DFT results

Crystal, Space group, Case, observed, Theory, Remark, V/N [Å3/atom]
Ge1 Mg1 Sb2 Zn1, P-6m2, -, -, MACE-MPA-0 (machine-learned potential), -, 27.2
Mg3 Pb1 Se2 Te2, R3m, -, -, DFT (PBE), -, 25.9
Ga2Al2N3As, R3m, -, -, MACE-MPA-0 (machine-learned potential), -, 13.4
C2 Ge4 Si5 Zr1, Cm, -, -, DFT (PBE), -, 18.6
lithium niobium oxide (LiNbO3), C2/m, -, "LiNbO3 (R3c): volume = 10.62 Å³/atom (293 K, diffraction)", DFT (r2SCAN), -, 12.1
ordered Sc0.4In0.2Ga0.4N, R-3m, -, -, DFT (PBE), -, 11.1
Al1 B5 N4 P2, Cm, -, -, GFN1-xTB (tight binding), doubtful: it relaxed to a cell whose proportions differ from the given one's by over 8%, 13.0
Co-Pd-Mn compound CoPdMn, P-3m1, -, -, MACE-MPA-0 (machine-learned potential), not the ground state, 13.5
Cu2 Ge1 Mn2 Sb1, Pmm2, (100) in-plane biaxial strain of -1%, -, PET-OMat-S (machine-learned potential), -, 15.5
wurtzite BP, P63mc, at 7.5 GPa, BP (F-43m) at ambient pressure: volume = 11.68 Å³/atom (diffraction), DFT (r2SCAN), -, 11.2
Ge1 S1, R3m, -, Ge1 S1 (Pnma): volume = 20.54 Å³/atom (diffraction), optB86b-vdW, -, 20.3
sodium lithium copper oxide (NaLi2CuO2), I4mm, (001) in-plane biaxial strain of -3%, -, DFT (PBEsol), -, 11.1
Ruddlesden–Popper Li2SrNb2O7, Cmcm, -, volume = 11.74 Å³/atom (diffraction), DFT (PBEsol), -, 11.6
BaMg2Bi2, P-3m1, -, volume = 33.63 Å³/atom (diffraction), MACE-MPA-0 (machine-learned potential), -, 34.6
HfW2N3, P-3m1, -, -, MACE-MPA-0 (machine-learned potential), doubtful: it relaxed to a cell whose proportions differ from the given one's by over 8%, 11.0
BN, F-43m, at 3 GPa, BN (F-43m) at ambient pressure: volume = 5.91 Å³/atom (diffraction), PET-OMat-S (machine-learned potential), -, 5.9
trigonal Se, P3221, -, volume = 26.10 Å³/atom (diffraction), PBEsol+D3, -, 23.6
ordered Cd0.5Zn0.5Se, P-3m1, -, -, rev-vdW-DF2, -, 25.9
Au-Ag-Bi compound AuAg2Bi2, Cmce, under 0.5 GPa, -, DFT (PBEsol), -, 22.4
scandium gallium aluminum selenide (ScGa2AlSe6), R3, -, -, DFT (PBE), -, 22.7
niobium titanium oxide (NbTi5O12), C2/m, (001) in-plane biaxial strain of -1.6%, -, GFN1-xTB (tight binding), -, 9.2
As1 Br1 K2 Li2, R3m, -, -, DFT (PBE), -, 34.3
BaLi2, P6/mmm, -, -, DFT (r2SCAN), -, 39.3
α-quartz SiO2, P3121, +2% biaxial strain in the (0001) plane, unstrained SiO2 (P3221): volume = 13.03 Å³/atom (diffraction), rev-vdW-DF2, -, 12.7